Computed values

formula & space group & case & method & remark & V/N [Å³ per atom] & observed \\
\hline
GeO$_{4}$V & Cmmm, No. 65 & - & SevenNet-l3i5 (machine-learned potential) & - & 10.0 & - \\
S$_{7}$SeTaW$_{3}$ & P3m1, No. 156 & +3% (0001) biaxial strain & rev-vdW-DF2 & - & 19.7 & - \\
titanium(IV) oxide & C2/c, No. 15 & - & PET-OMAD-S+D3(BJ) (machine-learned potential) & - & 23.9 & TiO2 (P42/mnm): volume = 10.41 Å³/atom (diffraction) \\
Al2RuFeO6 & R3 & +2.25% biaxial strain in the (0001) plane & DFT-PBEsol & doubtful & 9.6 & - \\
Ge$_{3}$Si$_{2}$Sn & Cm, No. 8 & atomic ordering with Cm symmetry & DFT-PBE & - & 24.5 & - \\
copper scandium gallium oxide (Cu$_{2}$Sc$_{3}$GaO$_{8}$) & R$\bar{3}$m, No. 166 & +3% (11$\bar{2}$0) biaxial strain & DFT-PBE & - & 12.2 & - \\
titanium palladium silicide (Ti$_{3}$PdSi$_{4}$) & Pm, No. 6 & - & PET-MAD-S 1.6 (machine-learned potential) & - & 14.9 & - \\
Ba2Zn3As2O2 & I4/mmm & -3% biaxial strain in the (100) plane & PET-MAD-S 1.6 (machine-learned potential) & - & 18.4 & - \\